AsBa2Cs2Sb (P4mm, tetragonal) (at 2 GPa) was studied in r2SCAN (remark: without LO-TO splitting), where its highest phonon wavenumber at q = 0 (without LO–TO splitting) equals 134 cm-1.

Within PBEsol, Cu2MgTa (P4/mmm, tetragonal) (remark: without LO-TO splitting) is found to have a highest phonon wavenumber at q = 0 (without LO–TO splitting) of 263 cm-1.

F6LiOs (P312, trigonal) was studied in MACE-MPA-0 (machine-learned potential) (remark: without LO-TO splitting), where its highest phonon wavenumber at q = 0 (without LO–TO splitting) equals 636 cm-1.

Within r2SCAN, La2O2S3Sr2 (C2/m, monoclinic) (remark: without LO-TO splitting) is found to have a highest phonon wavenumber at q = 0 (without LO–TO splitting) of 531 cm-1.

Within PBEsol, S3Sc2SeZn (Cm, monoclinic) (using the ZnGa2SeS3 cell parameters) (remark: without LO-TO splitting) is found to have a highest phonon wavenumber at q = 0 (without LO–TO splitting) of 399 cm-1.

Within PET-OMAD-S (machine-learned potential), NbTaW2 (Fm-3m, cubic) (remark: without LO-TO splitting) is found to have a highest phonon wavenumber at q = 0 (without LO–TO splitting) of 227 cm-1.

Within r2SCAN, HNZr (F-43m, cubic) (remark: without LO-TO splitting) is found to have a highest phonon wavenumber at q = 0 (without LO–TO splitting) of 1156 cm-1.

GeN4SiSn (Imma, orthorhombic) was studied in PET-OMat-S (machine-learned potential) (remark: without LO-TO splitting), where its highest phonon wavenumber at q = 0 (without LO–TO splitting) equals 784 cm-1.

Within MACE-MPA-0 (machine-learned potential), BaO4Zn3 (Cmmm, orthorhombic) (remark: without LO-TO splitting) is found to have a highest phonon wavenumber at q = 0 (without LO–TO splitting) of 565 cm-1.

Within r2SCAN+D4, Mg2CdZn3Te6 (P3m1) (+2.4% biaxial strain in the (0001) plane) (remark: without LO-TO splitting) is found to have a highest phonon wavenumber at q = 0 (without LO–TO splitting) of 283 cm-1.

Within HISS+SOC, L10 AuCu (P4/mmm) (remark: without LO-TO splitting) is found to have a highest phonon wavenumber at q = 0 (without LO–TO splitting) of 189 cm-1.

Within PET-OMat-S+D3(BJ) (machine-learned potential), COSe (R3m) (remark: without LO-TO splitting) is found to have a highest phonon wavenumber at q = 0 (without LO–TO splitting) of 1988 cm-1.

Within PET-OMat-S (machine-learned potential), Ni2Ge (P63/mmc) (+1% biaxial strain in the (11-20) plane, other dimensions held) (remark: without LO-TO splitting) is found to have a highest phonon wavenumber at q = 0 (without LO–TO splitting) of 284 cm-1.

Bi2S3 (R-3c, rhombohedral) was studied in SOGGA (remark: without LO-TO splitting), where its highest phonon wavenumber at q = 0 (without LO–TO splitting) equals 286 cm-1.

Within PBEsol, Y2IrNi3 (R-3m) (remark: without LO-TO splitting) is found to have a highest phonon wavenumber at q = 0 (without LO–TO splitting) of 267 cm-1.

In4GaP4As (I-4m2) (at 2 GPa) was studied in r2SCAN (remark: without LO-TO splitting), where its highest phonon wavenumber at q = 0 (without LO–TO splitting) equals 351 cm-1.

Within HSE06+D3, F (C2/m) (at 4.5 GPa) (remark: without LO-TO splitting) is found to have a highest phonon wavenumber at q = 0 (without LO–TO splitting) of 1110 cm-1.

Within r2SCAN, Ni4W (R-3m, rhombohedral) (using the WPd4 cell parameters) (remark: without LO-TO splitting) is found to have a highest phonon wavenumber at q = 0 (without LO–TO splitting) of 130 cm-1.

Within LDA, α-SeSn (remark: without LO-TO splitting) is found to have a highest phonon wavenumber at q = 0 (without LO–TO splitting) of 184 cm-1.

Within PBEsol, delafossite AgAlO2 (R-3m, rhombohedral) (at 6 GPa) (remark: without LO-TO splitting) is found to have a highest phonon wavenumber at q = 0 (without LO–TO splitting) of 724 cm-1. Measurements on AgAlO2 (3-layer polytype, R-3m) at ambient pressure find a highest zone-centre phonon of 711 cm⁻¹ (powder, Raman).

Within CHGNet 0.3.0 (machine-learned potential), Al4NP2As (R3m) (at 6 GPa) (remark: doubtful: it relaxed to a cell whose proportions differ from the given one's by over 8%; without LO-TO splitting) is found to have a highest phonon wavenumber at q = 0 (without LO–TO splitting) of 537 cm-1.

Al4As4InP (R3m, rhombohedral) (uniaxial strain ∥ [0001]: +1.5%) was studied in r2SCAN (remark: without LO-TO splitting), where its highest phonon wavenumber at q = 0 (without LO–TO splitting) equals 429 cm-1.

Within HSE06+D3(BJ), F2OS (Pca21, orthorhombic) (remark: without LO-TO splitting) is found to have a highest phonon wavenumber at q = 0 (without LO–TO splitting) of 1324 cm-1.

zinc-blende TeZn ([110], [001] shear strain component = +2.25%) was studied in PBEsol (remark: without LO-TO splitting), where its highest phonon wavenumber at q = 0 (without LO–TO splitting) equals 184 cm-1. In experiments on unstrained TeZn (zinc blende, F-43m), the highest zone-centre phonon is 177 cm⁻¹ (single crystal, 300 K, off-resonance Raman).

CrB-type SiY (Cmcm, orthorhombic) (biaxial ε_∥ = +1.5%, (100) plane) was studied in MACE-MPA-0 (machine-learned potential) (remark: without LO-TO splitting), where its highest phonon wavenumber at q = 0 (without LO–TO splitting) equals 275 cm-1.

AsBe2Li2P (P4mm, tetragonal) was studied in PBEsol (remark: without LO-TO splitting), where its highest phonon wavenumber at q = 0 (without LO–TO splitting) equals 594 cm-1.

As2Ga3In2Sb3 (Imm2, orthorhombic) was studied in PBEsol (remark: without LO-TO splitting), where its highest phonon wavenumber at q = 0 (without LO–TO splitting) equals 228 cm-1.

Within rev-vdW-DF2, BrCl2Tl (Cm, monoclinic) (at 4.5 GPa) (remark: without LO-TO splitting) is found to have a highest phonon wavenumber at q = 0 (without LO–TO splitting) of 254 cm-1.

Within r2SCAN+rVV10, Se3TeTi2 (P-6m2, hexagonal) (remark: without LO-TO splitting) is found to have a highest phonon wavenumber at q = 0 (without LO–TO splitting) of 306 cm-1.

Within vdW-DF3-opt2, TeS2 (R-3m) (-3% biaxial strain in the (0001) plane, other dimensions held) (remark: without LO-TO splitting) is found to have a highest phonon wavenumber at q = 0 (without LO–TO splitting) of 319 cm-1.

Pd2Ti3W (Cmmm, orthorhombic) was studied in PET-MAD-S 1.6 (machine-learned potential) (remark: without LO-TO splitting), where its highest phonon wavenumber at q = 0 (without LO–TO splitting) equals 266 cm-1.

Cr3Si (Pm-3n, cubic) was studied in SevenNet-0 (machine-learned potential) (remark: without LO-TO splitting), where its highest phonon wavenumber at q = 0 (without LO–TO splitting) equals 301 cm-1.